DFT results

## HfSe$_{2}$ (space group #194)
LDA results
remark: doubtful
mean density of states in a window of roughly ±0.2 eV centred on E$_{F}$: 0.165 states/eV per atom

## Sr2RuSnO6 (space group I4/m)
LDA (VWN) results
net magnetization: 0.2 Bohr magnetons per atom

## Co$_{4}$HfNbSi$_{4}$ (space group #65)
PBE results
V/N: 13 Å³/atom

## NbVO$_{5}$ (space group #31)
PBEsol results
V/N: 13 Å³/atom

## Ba$_{2}$SnTiO$_{6}$ (space group #123), biaxial ε$_{∥}$ = +1.5%, (001) plane
rigid-ion Morse (force field) results
strain energy: 4.695 meV atom⁻¹
mean in-plane stress σ$_{∥}$ (positive = tensile): 3.640 GPa

## K2NiF4-type Ba$_{2}$PbO$_{4}$, +5.4% [001]/[110] shear strain
LDA results
average ε$_{∞}$: 5.309
directionally averaged long-wavelength refractive index: 2.304

## Cd$_{2}$HgZnS$_{4}$ (space group #156), uniaxial strain ∥ [11$\bar{2}$0]: -1%
Stillinger-Weber (force field) results
strain energy: 0.743 meV atom⁻¹
uniaxial stress σ (positive in tension): -1.009 GPa

## TaS$_{2}$ (space group #186)
PW91 results
calculated energy band gap: 0.0 eV

## Si2CGe (space group P3m1), +1% biaxial strain in the (0001) plane, other dimensions held
PBEsol results
mean density of states in a window of roughly ±0.4 eV centred on E$_{F}$: 0.181 states/eV per atom
strain energy: 2.145 meV atom⁻¹
mean in-plane stress σ$_{∥}$ (positive = tensile): 2.421 GPa

## Pb$_{3}$WO$_{5}$BrCl (space group #63)
r2SCAN results
V/N: 19 Å³/atom

## MgS (space group #156), biaxial ε$_{∥}$ = -1%, (0001) plane
r2SCAN results
V/N: 22 Å³/atom
measured: unstrained MgS (Fm-3m): volume = 17.61 Å³/atom (diffraction)

## Ni$_{4}$AgCuSn$_{2}$ (space group #6)
PBEsol results
calculated energy band gap: 0.0 eV

## MgTaNbO$_{6}$ (space group #113), uniaxial strain ∥ [001]: -2.4%
r2SCAN results
remark: without LO-TO splitting
highest-frequency Γ mode without LO–TO splitting: 886 cm⁻¹

## Bi3AsSeTe5 (space group Cm)
PET-OMAD-S (machine-learned potential) results
remark: without LO-TO splitting
highest-frequency Γ mode without LO–TO splitting: 163 cm⁻¹

## HfPbGeSiO$_{8}$ (space group #2)
LDA results
hole eff. mass (directional harmonic avg.): 1.623 mₑ

## InGa2P3 (space group I-4m2)
SevenNet-0 (machine-learned potential) results
V/N: 23 Å³/atom

## ScCrH$_{2}$ (space group #47), uniaxial strain ∥ [001]: +1%
r2SCAN results
mean density of states in a window of roughly ±0.2 eV centred on E$_{F}$: 0.293 states/eV per atom
average Fermi velocity: 3.609 10⁵ m/s
electron spin polarization in an energy window around E$_{F}$: -5.34 %
largest local spin magnetic moment μ$_{spin}$: 2.877 μ_B

## Cu$_{2}$ZnSnS$_{4}$ (space group #82), biaxial ε$_{∥}$ = +3%, (001) plane
PBE results
V/N: 21 Å³/atom
measured: unstrained Cu2ZnSnS4 (I-4): volume = 20.02 Å³/atom (293 K, diffraction)

## WTe$_{2}$, nanosheet
LAK results
conduction band minimum below the vacuum level: 3.6 eV

## K$_{2}$Se$_{3}$ (space group #36), biaxial ε$_{∥}$ = -1%, (010) plane
HSE06@PBE results
calculated energy band gap: 1.3 eV

## cubic PbHfO3 (space group Pm-3m), at 6 GPa
LDA results
m$_{e}$*: 0.26 mₑ

## Ti$_{3}$MoSi$_{3}$Ge (space group #6), uniaxial strain ∥ [100]: -1%
r2SCAN results
V/N: 15 Å³/atom

## PbTi$_{2}$SnO$_{6}$ (space group #123), under 3 GPa
MACE-MPA-0 (machine-learned potential) results
V/N: 12 Å³/atom

## HfTi$_{5}$N$_{6}$ (space group #12), uniaxial strain ∥ [100]: +0.8%
PBEsol results
a-axis length: 9.610 Å
b: 4.260 Å
unit-cell edge length c: 6.026 Å
density: 7.122 g/cm³
avg. NN distance r$_{NN}$: 2.093 Å
distance from nitrogen to the closest atom in its first coordination shell: 2.064 Å

## CoAgRu$_{2}$ (space group #191)
r2SCAN results
remark: doubtful
V/N: 17 Å³/atom

## GeBiSbTe4, ultrathin sheet, +2% uniaxial strain in its plane, at right angles to a shortest lattice vector, other dimensions held
PBE results
remark: doubtful
ionisation energy: 5.3 eV

## HfNbTe$_{4}$ (space group #10), in the HfVTe$_{4}$ lattice
rev-vdW-DF2 results
mean density of states in a window of roughly ±0.2 eV centred on E$_{F}$: 0.594 states/eV per atom

## Ga$_{3}$PAs$_{2}$ (space group #8), atomic ordering with Imm2 symmetry
PBEsol results
V/N: 22 Å³/atom

## IrTe2 (space group Pa-3)
r²SCAN+rVV10 results
remark: doubtful: it includes the strain energy of another functional's geometry
heat of formation: -0.3 eV/atom

## PbF$_{2}$ (space group #19)
PBEsol results
a-axis length: 5.115 Å
b: 5.170 Å
unit-cell edge length c: 8.036 Å
density: 7.663 g/cm³
avg. NN distance r$_{NN}$: 2.311 Å
distance from lead to the closest atom in its first coordination shell: 2.310 Å
measured: PbF2 (phase not stated): density = 8.44 g/cm³ (298 K)

## Zn$_{2}$SnSiO$_{6}$ (space group #146)
MACE-MPA-0 (machine-learned potential) results
V/N: 11 Å³/atom

## ZrS$_{2}$ (space group #141)
r2SCAN results
total energy with respect to the P42/nmc structure: -128.4 meV atom⁻¹